tetragonal Al₂Ga₂SbAs₃ in P4̄m2, substitutional Si on the Sb site, 1 of 4 replaced; LDA (remark: doubtful); net spin moment of the cell 0.256 μB; largest spin moment on one atom 0.116 μB
Ga4AlIn3P8 in Pm; r²SCAN (remark: doubtful: it includes the strain energy of another functional's geometry); energy of mixing from GaAlP2 and GaInP2 in the Pm structure 2.213 meV/atom
ZrOs2 in P63/mmc; PBEsol; volume 16.5 Å³ per atom [experiment: volume 16.57 Å³/atom (diffraction)]
PtTe2 in C2/m; optB88-vdW; density of states within about 0.4 eV of the Fermi level 0.366 states/eV per atom
tetragonal LiCu₂VS₄ (lithium copper vanadium sulfide) in P4̄2m; PET-OMAD-S (machine-learned potential); shear modulus (Hill average) 14.99 GPa; Young's modulus (Hill average) 37.98 GPa; highest zone-centre vibration of the computed cell 468.3 cm⁻¹; Poisson's ratio (Hill average) 0.267
KTiZr2O6 in Amm2; r²SCAN (remark: doubtful: it includes the strain energy of another functional's geometry); formation energy -3.02 eV per atom
silicon(IV) oxide, (001)-oriented film, thickness ~9 Å, Se replacing the outermost O atoms; rev-vdW-DF2; ionization potential 6.55 eV
trigonal platinum disulphide in P3̄m1, atomically thin sheet, 1L; PBEsol; electron affinity 4.37 eV
monoclinic Ni₆ScC₂Te₂ in Pm; PBEsol; lattice constant a 6.442 Å; lattice constant b 3.600 Å; lattice constant c 7.035 Å; density 7.141 g/cm³; mean distance to the nearest neighbour 2.019 Å; β of the conventional cell 105.4 °
paraguanajuatite (dibismuth triselenide), atomically thin sheet, 1L; r²SCAN+D3(BJ); formation energy -0.38 eV per atom
2H-vanadium(IV) telluride in P6₃/mmc, atomically thin sheet, 1L; rev-vdW-DF2; mean distance to the nearest neighbour 2.707 Å; height between the outermost atoms 3.505 Å; lattice constant a 3.574 Å
B27 titanium monosilicide; BLYP (remark: doubtful: it includes the strain energy of another functional's geometry); formation energy -0.54 eV per atom [experiment: formation enthalpy -39.2 kcal/mol (orthorhombic)]
ScVSi2 in Pmn21; PET-OMAD-S (machine-learned potential); volume 15.0 Å³ per atom
L21 SnCo₂Zr, (1 1 0)-oriented surface, 8.8 Å thick; PBEsol; density of states within about 0.2 eV of the Fermi level 0.746 states/eV per atom; largest spin moment on one atom 0.766 μB
rhombohedral ScAsSe₂Te in R3m, atomically thin sheet, 1L; optB88-vdW; calculated band gap 1.25 eV
orthorhombic NiIrSi₂ (nickel iridium silicide) in Pmn2₁, (1 0 0)-oriented surface, 5.2 Å thick; r²SCAN; mean distance to the nearest neighbour 2.289 Å; distance between the film's outermost nuclei 3.390 Å; shortest distance between two atoms 2.243 Å